Calculated properties

CaZn5S4Se2 in P3m1 / r²SCAN / one-third of the trace of the high-frequency dielectric tensor: 5.399 / directionally averaged long-wavelength refractive index: 2.324
AuPdTi in I4mm, No. 107 / LDA / density of states within about 0.2 eV of the Fermi energy: 0.511 states/eV per atom / Fermi velocity averaged over the Fermi surface: 3.696 10⁵ m/s
L12 InPt3 / PET-OMAD-S (machine-learned potential) / atomic volume: 15.9 Å^3/atom; vs experimental value: volume 15.86 Å³/atom (diffraction)
Cd5S2Se2Te2Zn in Cm, No. 8 / GGA-PBEsol / ΔHf: -0.52 eV/atom
MgO5SiTi in Cc, No. 9 / r2SCAN+D3(BJ) / atomic volume: 11.0 Å^3/atom
ordered GaP0.2As0.8 in I-4m2, No. 119, +1.6% biaxial strain in the (001) plane, other dimensions held / GFN1-xTB (tight binding) / total energy per atom referenced to zero strain: 4.654 meV atom⁻¹ / average in-plane stress (tensile positive): 1.934 GPa
CrTa2Ti in P4/mmm, No. 123 / HISS+SOC / density of states within about 0.2 eV of the Fermi energy: 0.801 states/eV per atom / Fermi velocity averaged over the Fermi surface: 4.083 10⁵ m/s
AlAs4Ga3In2Sb2 in Cm, No. 8 / HSE / atomic volume: 26.9 Å^3/atom
Al5P2As3 in I-4m2 / r²SCAN / atomic volume: 21.9 Å^3/atom
PtZn3 in I4/mmm / HSE03+SOC / calculated band gap: 0.00 eV
Mo2ZnC in P-6m2 / r²SCAN / ρλ perpendicular to the c-axis: 15.54 10⁻¹⁶ Ω m² / bulk resistivity × MFP, c direction: 30.83 10⁻¹⁶ Ω m²
ordered Si0.5Ge0.5 in R-3m, No. 166, +0.75% biaxial strain in the (0001) plane / PBEsol on HSE06 bands with spin–orbit coupling / isotropically averaged electron mobility μe at 300 K: 930.3 cm²/Vs / average electron mobility μe parallel to the strain plane at 300 K: 979.0 cm²/Vs / cross-plane electron mobility (normal to the strained plane, 300 K): 832.8 cm²/Vs
Ca3BAsO3 in P63/mmc / RS-DDH / calculated lowest direct band-gap energy E_dir: 3.513 eV
AsCu3Se4 in I-42m, No. 121 / TM / atomic volume: 21.0 Å^3/atom
As2CaO6 in C2/m, No. 12 / HSE / atomic volume: 15.1 Å^3/atom
Ir3Al5 in P2/m / r²SCAN / λ: 0.317 / electron mean free path λ (300 K): 9.090 nm
Pd3In in Pm-3m / r²SCAN / lowest zone-center optical phonon frequency (negative if imaginary): 119.1 cm-1
AlCu2InPd2Ti2 in P-4m2, No. 115 / GGA-PBEsol / density of states within about 0.2 eV of the Fermi energy: 0.514 states/eV per atom / G_Hill: 45.48 GPa / Young's modulus (Voigt–Reuss–Hill average): 124.3 GPa / elastic constant C11: 249.4 GPa / elastic constant C12: 67.86 GPa / elastic constant C13: 146.6 GPa
Ca4MgSe5 in R-3m, No. 166 / r²SCAN / a-axis lattice constant: 4.131 Å / lattice parameter c: 50.64 Å / volumetric mass density: 3.857 g/cm3 / mean distance to the closest neighbouring atom: 2.908 Å
In3Al5P6Bi2 in R3m / PET-MAD-S 1.6 (machine-learned potential) / atomic volume: 24.9 Å^3/atom
rock-salt OSr in Fm-3m, No. 225, +1.6% biaxial strain in the (001) plane / LDA / εs: 20.9; vs experimental value: unstrained OSr (cubic, Fm-3m): static permittivity 13.3
Br5Cs2HfI in I4mm, No. 107, +1% uniaxial strain along [110] / GGA-PBEsol / total energy per atom referenced to zero strain: 0.135 meV atom⁻¹ / uniaxial normal stress (compression negative): 0.119 GPa
ordered Zr0.5Ti0.5Ta5 in C2/m, No. 12 / GGA-PBEsol / density of states within about 0.4 eV of the Fermi energy: 1.399 states/eV per atom / G_Hill: 56.22 GPa / Young's modulus (Voigt–Reuss–Hill average): 153.0 GPa / Γ-point frequency of the computational cell's topmost phonon branch: 186.8 cm-1 / E_mix (ref. TiTa5 and ZrTa5, both Cmmm): 4.322 meV atom⁻¹ / Poisson's ratio (Voigt–Reuss–Hill average): 0.361
CsRhSe2 in R3m / GW (G0W0@r2SCAN) / calculated band gap: 1.55 eV